Simulation summary

Pb$_3$O$_4$ (Pbam), under uniaxial strain of -0.5% in the [100] direction; hybrid DFT (HSE06); lattice constant a: 7.110 Å; lattice constant b: 9.951 Å; lattice constant c: 3.439 Å; density: 9.357 g/cm³; mean distance to the nearest neighbour: 2.205 Å; shortest distance from O to its first shell of neighbours: 2.142 Å [experimental value: unstrained Pb3O4 (P42/mbc): density = 9070 kg/m³ (293 K)]
Ga$_3$AlN$_2$P$_2$ (Pm); DFT (r2SCAN); lattice constant a: 4.883 Å; lattice constant b: 3.515 Å; lattice constant c: 7.127 Å; density: 4.427 g/cm³; mean distance to the nearest neighbour: 2.031 Å; β of the conventional cell: 90.20 °
SrCaFeN$_2$ (C2/m), under uniaxial strain of -1.5% in the [100] direction; hybrid DFT (HSE06); lattice constant a: 11.69 Å; lattice constant b: 4.984 Å; lattice constant c: 7.579 Å; density: 3.921 g/cm³; mean distance to the nearest neighbour: 2.126 Å; shortest distance from N to its first shell of neighbours: 1.889 Å
SrScAgTe$_3$ (P2$_1$/m); DFT (r2SCAN); lattice constant a: 8.680 Å; lattice constant b: 4.335 Å; lattice constant c: 9.901 Å; density: 5.747 g/cm³; mean distance to the nearest neighbour: 2.950 Å; β of the conventional cell: 104.9 °
Mn$_2$AlB$_2$ MAB phase, 120° spin spiral; DFT (PBEsol); lattice constant a: 2.869 Å; lattice constant b: 10.99 Å; lattice constant c: 2.791 Å; density: 5.981 g/cm³; mean distance to the nearest neighbour: 1.990 Å [experimental value: Mn2AlB2 (Cmmm): a = 2.922, b = 11.072, c = 2.897 Å (powder XRD, on the paper's own axes)]
WCo$_2$Pt (I$\bar{4}$m2), FM state; DFT (PBEsol); lattice constant a: 3.654 Å; lattice constant c: 7.554 Å; density: 16.36 g/cm³; mean distance to the nearest neighbour: 2.584 Å
Fe$_2$Ni (P$\bar{3}$m1); DFT (PBEsol); lattice constant a: 3.968 Å; lattice constant c: 4.867 Å; density: 8.528 g/cm³; mean distance to the nearest neighbour: 2.419 Å
Sc$_2$GaF$_9$ (P$\bar{3}$m1); hybrid DFT (HSE06); lattice constant a: 5.590 Å; lattice constant c: 6.858 Å; density: 2.958 g/cm³; mean distance to the nearest neighbour: 1.944 Å; shortest distance from Sc to its first shell of neighbours: 2.012 Å; longest distance from Sc to its first shell of neighbours: 2.026 Å